DFT results

compound & symmetry & case & measured & method & remark & result \\
\hline
Si$_5$C & #119 & - & - & Tersoff (force field) & doubtful: it relaxed to a cell whose proportions differ from the given one's by over 8% & V/N 16.1 Å3/atom \\
gallium aluminum nitride (Ga$_5$AlN$_6$) & #146 & - & - & PBEsol & - & V/N 11.2 Å3/atom \\
niobium phosphide (NbP) & #109 & - & C11 = 350 GPa (tetragonal non-centrosymmetric, single crystal, 77 K, ultrasound pulse-echo), C33 = 280 GPa (tetragonal, 1.8 K, ultrasound pulse-echo with density) & r2SCAN & - & Hill shear modulus 114.5 GPa; isotropic Young's modulus in the Voigt–Reuss–Hill (VRH) scheme 287.5 GPa; c$_{11}$ 355.4 GPa; c$_{12}$ 141.1 GPa; c$_{13}$ 122.6 GPa; c$_{33}$ 290.3 GPa \\
In3GaP4 & P-43m & - & - & LDA & - & E$_{form}$ -0.25 eV atom⁻¹ \\
Si2GeN4 & P21/m & +2% uniaxial strain along [010], other dimensions held & - & GFN1-xTB (tight binding) & - & theoretical band gap 3.54 eV \\
Hf$_2$ZrSe$_3$Te$_3$ & #156 & under biaxial strain of +1% in the (0001) plane & - & PBEsol & - & mean density of states in a window of roughly ±0.2 eV centred on E$_F$ 0.221 states/eV per atom \\
sodium lithium telluride (NaLiTe$_2$) & #194 & - & - & optB86b-vdW & doubtful: the gap is so narrow that the bands may be crossed or inverted & theoretical band gap 0.07 eV \\
cesium gold sulfide (Cs$_4$Au$_6$S$_5$) & #157 & uniaxially strained by +1% along [0001] & - & PBEsol & - & ΔE vs. the undeformed cell 0.074 meV per atom; axial stress under uniaxial loading (tensile positive) 0.074 GPa \\